First-principles data

## FrTl2NbS4 (francium thallium niobium sulfide) (space group I-42m)
PET-MAD-S 1.6+D3(BJ) (machine-learned potential) results
volume: 31.4 Å³/atom

## BaSrTa4O12 (barium strontium tantalum oxide) (space group P2/m)
r²SCAN+rVV10 results
remark: doubtful: it includes the strain energy of another functional's geometry
energy of mixing from BaTa2O6 and SrTa2O6 in the Pbam structure: 3.550 meV/atom

## KAg3ZrSe4 (potassium silver zirconium selenide) (space group P-43m)
HISS results
calculated smallest direct gap: 3.227 eV
hole mass (harmonic mean over directions): 0.703 m_e
shear modulus (Hill average): 6.03 GPa
Young's modulus (Hill average): 16.90 GPa
elastic constant C11: 45.83 GPa
elastic constant C12: 19.38 GPa

## Al3In4Sb4As3 (space group R3m)
MS-B86bl results
remark: doubtful: it includes the strain energy of another functional's geometry
formation energy: -0.19 eV/atom

## intermetallic Mo6IrAl (space group Pm-3)
PBEsol results
lowest optical phonon at the zone centre (negative if imaginary): 121.4 cm⁻¹
electron-phonon coupling constant λ: 0.916
electrons' mean free path at 300 K: 2.044 nm

## LaTaO4 (lanthanum tantalum oxide) (space group I41/a)
MACE-MPA-0 (machine-learned potential) results
formation energy: -3.43 eV/atom

## MgZn3Se4 (magnesium zinc selenide) (space group P-4m2)
SevenNet-l3i5 (machine-learned potential) results
bulk modulus: 53 GPa

## Li2ZnBr4 (lithium zinc bromide) (space group P-42m)
r²SCAN results
volume: 27.3 Å³/atom
observed: Li2ZnBr4 (Pnma): volume 24.79 Å³/atom (diffraction)

## AlN (aluminum nitride) (space group R3m), at 2.5 GPa
GAM results
volume: 10.4 Å³/atom
observed: AlN (P63mc) at ambient pressure: volume 10.43 Å³/atom (diffraction)

## Sr2CP2BrI (space group Cm)
r²SCAN results
remark: without LO-TO splitting
highest zone-center phonon frequency: 1302 cm-1

## VHf3CN2 (space group I4mm)
HSE06 results
calculated band gap: 0.00 eV

## MgHgTe2 (space group P3m1)
r²SCAN results
formation energy: -0.62 eV/atom

## intermetallic W8Hg (space group I4/mmm)
PBEsol results
calculated band gap: 0.00 eV

## Y3GaN (space group Pm-3m), +0.8% uniaxial strain along [001]
r²SCAN-L results
density of states within about 0.2 eV of the Fermi level: 0.386 states/eV per atom
energy relative to the unstrained cell: 0.758 meV/atom
uniaxial stress, positive in tension: 1.462 GPa

## intermetallic Y2ScPt6Pd3 (space group C2/m), -0.75% biaxial strain in the (010) plane
PBEsol results
lowest optical phonon at the zone centre (negative if imaginary): 80.40 cm⁻¹

## Ti6N (titanium nitride) (space group P-31m), +0.5% biaxial strain in the (0001) plane
HSE06 results
lowest optical phonon at the zone centre (negative if imaginary): 178.0 cm⁻¹